[MEAM (force field)] platinum (111) surface (Fm-3m, no. 225), 11.4 Å film: γ_surf = 1.71 J/m² [experiment: Pt (Fm-3m): mean surface energy 2.28 J/m² (solid at melting point)]
[EAM (force field)] PdPt2Au2Ag (Amm2): average volume per atom = 15.8 A^3/atom
[LAK] HfZr5N6 (P-6m2, no. 187): average DOS within approximately ±0.4 eV of the Fermi level = 0.263 states/eV per atom
[vdW-DF-C09] HfNb2CN2 (10-10) surface (P-3m1, no. 164), 10.9 Å film: electron work function = 3.89 eV
[DFT (PBEsol)] ordered Sn0.25Ge0.75 (P63mc, no. 186), neutral germanium vacancy (VGe) (next to 3 Ge and 1 Sn), 32-atom cell: mean radial shift ⟨Δr⟩ of the defect's first neighbours (negative if inward) = -0.509 Å, maximum host-atom displacement = 1.891 Å
[DFT (PBEsol)] Sc2AlN3 (001) surface (Immm, no. 71), 13.7 Å film: γ_surf = 2.82 J/m²
[HSE06@PBE] SnPtS4 (P2/m, no. 10), 2D slab, 2 layers: computed direct gap Eg,dir = 2.206 eV
[HSE06@PBE] monoclinic indium monoselenide (C2/m, no. 12), 2D slab, 3 layers: computed energy band gap = 1.95 eV [experiment: InSe (gamma, layered, R3m): optical gap 1.69 eV (few layers, 3 layers, 300 K, photoluminescence)]